DFT results

Compound & Symmetry & System & Theory & Result & experimental value \\
\hline
strontium titanate (SrTiO3) & R3m & - & PBEsol & lattice constant a 5.511 Å; lattice constant c 6.755 Å; density 5.144 g/cm³; mean distance to the nearest neighbour 2.069 Å & SrTiO3 (tausonite, cubic perovskite, Pm-3m): density 5.12 g/cm³ \\
tetragonal rutile vanadium dioxide & - & - & PBE & density of states within about 0.4 eV of the Fermi level 0.542 states/eV per atom; spin polarisation near the Fermi level 84.99 % & - \\
cubic cobalt(II) oxide & Fm-3m & using the FeO cell parameters & revPBE & density of states within about 0.2 eV of the Fermi level 1.927 states/eV per atom; mean Fermi velocity 0.892 10⁵ m/s; spin polarisation near the Fermi level -91.81 %; largest spin moment on one atom 2.673 μB & unstrained CoO (NaCl type, Fm-3m): ordered moment 3.8 μB (for Co, extrapolated to 0 K) \\
Ti6AlSiC4 & P-6m2 & - & revPBE & density of states within about 0.4 eV of the Fermi level 0.330 states/eV per atom & - \\
KLaTiO4 & P4/nmm & P = 7.5 GPa & PBEsol & lattice constant a 3.755 Å; lattice constant c 13.05 Å; density 5.230 g/cm³; mean distance to the nearest neighbour 2.071 Å; shortest distance from K to its first shell of neighbours 2.560 Å; longest distance from K to its first shell of neighbours 2.661 Å & KLaTiO4 (P4/nmm) at ambient pressure: a = 3.842, c = 13.47 Å (298 K, X-ray powder diffraction) \\
Pt2Co2GeSi3 & Pm & - & PBEsol & density of states within about 0.2 eV of the Fermi level 0.200 states/eV per atom & - \\
WNb2SnS8 & C2/m & - & PBE & density 4.714 g/cm³; mean distance to the nearest neighbour 2.462 Å; lattice constant a 11.67 Å; lattice constant b 6.876 Å; lattice constant c 7.606 Å; β of the conventional cell 120.8 ° & - \\
MnFe2Co8Ni & Cmm2 & -3.6% biaxial strain in (001), no Poisson relaxation & PBE & mean distance to the nearest neighbour 2.409 Å; shortest distance from Mn to its first shell of neighbours 2.427 Å; longest distance from Mn to its first shell of neighbours 2.510 Å & - \\
AuCl & - & sheet, on the lattice of AuBr & LDA & calculated smallest direct gap 2.165 eV & - \\
AsNbO4 & Pmn21 & - & SevenNet-0+D3(BJ) (machine-learned potential) & energy of formation -1.87 eV per atom & - \\
zinc germanium nitride (ZnGeN2) & P-6m2 & using the ZnSiN2 cell parameters & optB88-vdW & density of states within about 0.2 eV of the Fermi level 0.304 states/eV per atom; mean Fermi velocity 3.778 10⁵ m/s & - \\
WSSe & P-3m1 & - & PBE+D3(BJ) & volume 18.6 Å³ per atom & - \\